First-principles data

Ti2NbB2 [No. 127]
functional: DFT-HSE06
calculated VBM–CBM gap: 0.00 eV

Ca2CuZn6 [No. 164]
functional: DFT-HSE06
calculated VBM–CBM gap: 0.00 eV

BeOsSn [No. 107]
functional: DFT-HSE06
calculated VBM–CBM gap: 0.50 eV

AgCd2AlS4 [No. 121], constrained to the AgHg2AlS4 lattice
functional: DFT-r2SCAN
calculated VBM–CBM gap: 1.77 eV

Mg2Si [No. 225], (111) biaxial strain, ε = -2%
functional: sX-LDA
remark: doubtful: the gap is so narrow that the bands may be crossed or inverted
calculated VBM–CBM gap: 0.13 eV
measured: unstrained Mg2Si (cubic, Fm-3m): band gap = 0.77 eV

Mn2CoGa [F-43m]
functional: WC
calculated VBM–CBM gap: 0.00 eV
measured: band gap = 0 eV (metallic, no gap)

MgSnTe [No. 216], constrained to the MgPtTe lattice
functional: DFT-HSE06
calculated VBM–CBM gap: 0.00 eV

CaCdF4 [No. 123]
functional: TASK
calculated VBM–CBM gap: 6.76 eV

Cd5SSe3Te [No. 160], at a pressure of 4 GPa
functional: GW (G₀W₀@r2SCAN)
calculated VBM–CBM gap: 1.04 eV

ordered Ta0.5Nb0.5Au4 [No. 65]
functional: DFT-HSE06
calculated VBM–CBM gap: 0.00 eV

rutile GeO2 [No. 136], applied [001]–[100] shear of +3%
functional: HLE17
calculated VBM–CBM gap: 1.91 eV
measured: unstrained GeO2 (rutile, P42/mnm): band gap = 4.68 eV (10 K, optical absorption)

SrZrPb2O7 [C2]
functional: DFT-HSE06
calculated VBM–CBM gap: 1.95 eV

MgAl2Se4 [Fd-3m]
functional: evGW0@r2SCAN
calculated VBM–CBM gap: 2.97 eV

Pt3Ag2 [P-3m1]
functional: DFT-PBEsol
calculated VBM–CBM gap: 0.00 eV

YZr2Au [P4mm]
functional: DFT-HSE06
calculated VBM–CBM gap: 0.00 eV

TiNb2Al2 [No. 127]
functional: HSEsol+SOC
calculated VBM–CBM gap: 0.00 eV

double perovskite Ba2ScSbO6, (001) biaxial strain, ε = +2.25%
functional: r2SCANh+SOC
calculated VBM–CBM gap: 4.79 eV
measured: unstrained Ba2ScSbO6 (Fm-3m): band gap = 4.2 eV (powder, diffuse reflectance)

Mg5ZnO6 [No. 123], at a pressure of 3 GPa
functional: r2SCAN0
calculated VBM–CBM gap: 6.05 eV

MgAgZn2 [No. 123], constrained to the MgPdZn2 lattice
functional: DFT-r2SCAN
calculated VBM–CBM gap: 0.00 eV

C2Cl4S2 [No. 14], at a pressure of 3 GPa
functional: evGW0@PBEsol
calculated VBM–CBM gap: 4.99 eV

In4N3As [No. 25]
functional: DFT-PBEsol
calculated VBM–CBM gap: 0.00 eV

LiRuAs [P-62m]
functional: N12-SX
calculated VBM–CBM gap: 0.00 eV

shcherbinaite (V2O5)
functional: DFT-HSE06
calculated VBM–CBM gap: 3.42 eV
measured: optical gap = 2.38 eV (orthorhombic layered (Pmmn), optical reflectance)

ordered GeS0.5Te0.5 [No. 8], (100) biaxial strain, ε = +0.5%
functional: DFT-HSE06
calculated VBM–CBM gap: 1.03 eV